Computed values

| Formula | Space group | Case | experiment | Method | Remark | Result |
|---|---|---|---|---|---|---|
| L1₁-ordered CuPt | - | - | - | DFT-PBEsol | - | average Fermi velocity 7.469 10⁵ m/s; Drude plasma energy ħω_p averaged over directions 7.071 eV; Drude plasma frequency for light polarized in the basal plane 7.897 eV; free-carrier plasma energy in the c direction 5.028 eV; directionally averaged resistivity–mean free path product 8.081 10⁻¹⁶ Ω m²; in-plane ρλ product 6.625 10⁻¹⁶ Ω m² |
| hexagonal CSi | P-6m2, No. 187 | - | - | DFT (LDA) | - | mean density of states in a window of roughly ±0.2 eV centred on EF 0.283 states/eV per atom; average Fermi velocity 10.80 10⁵ m/s; ΔE relative to the ZB phase 1272 meV/atom |
| cubic B3InN4 | P-43m, No. 215 | - | - | DFT-r2SCAN | without LO-TO splitting | highest Γ-point phonon frequency 1016 cm-1 |
| tetragonal C2SiTi | P-4m2, No. 115 | - | - | DFT-PBEsol | - | C13 139.3 GPa; C33 300.3 GPa; C44 47.15 GPa; Voigt-Reuss-Hill Poisson ratio ν_VRH 0.364; longitudinal sound speed in the polycrystalline material 8.645 km/s; speed of sound (shear waves, polycrystal) 3.994 km/s |
| tetragonal Al3IrNiRh | P4mm, No. 99 | - | - | DFT-PBEsol | - | C33 248.8 GPa; C44 128.3 GPa; Drude plasma energy ħω_p averaged over directions 4.798 eV; Drude plasma frequency for light polarized in the basal plane 4.933 eV; directionally averaged resistivity–mean free path product 12.55 10⁻¹⁶ Ω m²; in-plane ρλ product 13.71 10⁻¹⁶ Ω m² |
| 3R-AlCuO2 | - | biaxially strained by -3% in the (0001) plane | - | DFT-PBEsol | - | εzz (z normal to the (0001) plane) 0.957 % |
| cubic Ba | Im-3m, No. 229 | - | volume = 62.50 Å³/atom (5 K, diffraction) | rSCAN | - | mean atomic volume 66 Å³/atom |
| hexagonal BP | P63/mmc, No. 194 | - | BP (F-43m): band gap = 2.1 eV (indirect) | DFT-HSE06 | - | computed band gap 0.0 eV |